Q: What does PET-MAD-S 1.6+D3(BJ) (machine-learned potential) give for NaLi2Sb (Fm-3m) (at 7.5 GPa)?
A: The volume is 15.9 Å³ per atom.

Task: estimate the PET-OMat-S (machine-learned potential) result for fluorite-type CoSi2 (#225) (uniaxially strained by -2% along [001]).
Answer: volume 12.7 Å³ per atom
Experiment gives unstrained CoSi2 (Fm-3m) a volume of 12.87 Å³/atom (diffraction).

Task: estimate the r2SCAN meta-GGA result for AgSn3 (#139).
Answer: volume 24.7 Å³ per atom

Task: estimate the SCAN result for GaBAs2 (#115).
Answer: volume 17.9 Å³ per atom

Q: What does r2SCAN meta-GGA give for PbHgO2 (#166)?
A: The volume is 20.8 Å³ per atom.

Task: estimate the GGA-PBEsol result for zinc-blende InP ((111) plane strained biaxially by -0.75%).
Answer: volume 25.2 Å³ per atom
In experiments on unstrained InP (F-43m), the volume is 25.41 Å³/atom (diffraction).

Q: What does r2SCAN meta-GGA give for TaIrNiAl (#99)?
A: The volume is 13.8 Å³ per atom.

Q: What does r2SCAN meta-GGA give for AuAlGa (R-3m) (2 + 2 superlattice)?
A: The volume is 18.3 Å³ per atom.

Q: What does DFT-LDA give for 3C-SiC ((110) plane strained biaxially by +3%)?
A: The volume is 10.6 Å³ per atom.
Experiment gives unstrained SiC (F-43m) a volume of 10.35 Å³/atom (diffraction).

Task: estimate the GGA-PBE result for fluorite-type AuGa2 (uniaxially strained by +3% along [001]).
Answer: volume 19.9 Å³ per atom
In the lab, unstrained AuGa2 (Fm-3m) shows a volume of 18.57 Å³/atom (diffraction).

Q: What does GGA-PBE give for CSi7 (#160)?
A: The volume is 17.9 Å³ per atom.

Task: estimate the GGA-PBEsol result for chernovite-(Y) (YAsO4).
Answer: volume 13.1 Å³ per atom
In the lab, it shows a volume of 12.40 Å³/atom (diffraction).

Q: What does GGA-PBEsol give for zinc-blende GaSb (#216)?
A: The volume is 28.6 Å³ per atom.

Task: estimate the GGA-PBEsol result for ZnIn2Se4 (I-4).
Answer: volume 26.5 Å³ per atom
In the lab, it shows a volume of 26.60 Å³/atom (diffraction).

Task: estimate the GGA-PBEsol result for Li2AuGe (#216).
Answer: volume 14.5 Å³ per atom
Measurements on it find a volume of 14.68 Å³/atom (diffraction).

Task: estimate the PBE+D3(BJ) result for ZnSiN2 (R3m) (+1.5% biaxial strain in the (0001) plane).
Answer: volume 10.8 Å³ per atom

Q: What does GGA-PBE give for MoSb (P-6m2)?
A: The volume is 20.4 Å³ per atom.

Q: What does GGA-PBE give for LuBi2O4Cl (P4/mmm)?
A: The volume is 17.3 Å³ per atom.
Experiment gives it a volume of 16.18 Å³/atom (diffraction).

Task: estimate the GGA-PBEsol result for ordered Cd0.5Hg0.5S (#8).
Answer: volume 25.2 Å³ per atom

Q: What does DFT-LDA give for TiSi2 (#139)?
A: The volume is 13.6 Å³ per atom.
In the lab, TiSi2 (Fddd) shows a volume of 14.14 Å³/atom (diffraction).

Q: What does SevenNet-0 (machine-learned potential) give for ordered Ge0.125Si0.875 (#121)?
A: The volume is 20.8 Å³ per atom.

Q: What does GGA-PBEsol give for Zr3Al (Pm-3m) (at 2 GPa)?
A: The volume is 19.9 Å³ per atom.
Experimentally, Zr3Al (Pm-3m) at ambient pressure has a volume of 21.18 Å³/atom (diffraction).

Task: estimate the GGA-PBE result for B11 TiAu.
Answer: volume 17.2 Å³ per atom
Experiment gives TiAu (Pm-3m) a volume of 17.23 Å³/atom (diffraction).

Q: What does GGA-PBE give for rhombohedral Ni3Se2 (R32)?
A: The volume is 15.3 Å³ per atom.
Experimentally, it has a volume of 15.22 Å³/atom (diffraction).

Q: What does GGA-PBEsol give for GaAlSb2 (P-4m2)?
A: The volume is 29.0 Å³ per atom.

Task: estimate the r2SCAN meta-GGA result for Cu2O (Pn-3m) (at 5 GPa).
Answer: volume 12.4 Å³ per atom
Experiment gives Cu2O (Pn-3m) at ambient pressure a volume of 12.97 Å³/atom (diffraction).

Q: What does r2SCAN meta-GGA give for Ti2HfCN2 (I4/mmm)?
A: The volume is 10.6 Å³ per atom.

Q: What does r2SCAN meta-GGA give for face-centered cubic Li?
A: The volume is 21.0 Å³ per atom.
Experiment gives Li (Fm-3m) a volume of 21.35 Å³/atom (diffraction).

Task: estimate the WC result for cubic Rb2Te.
Answer: volume 50.2 Å³ per atom

Task: estimate the GGA-PBEsol result for NaInSe2 (#166) ((0001) plane strained biaxially by +2.4%).
Answer: volume 24.4 Å³ per atom
Experiment gives unstrained NaInSe2 (R-3m) a volume of 23.79 Å³/atom (diffraction).

Q: What does r2SCAN meta-GGA give for ZrVC (R3m)?
A: The volume is 13.9 Å³ per atom.

Task: estimate the GGA-PBE result for InAuPdGe (P3m1).
Answer: volume 20.2 Å³ per atom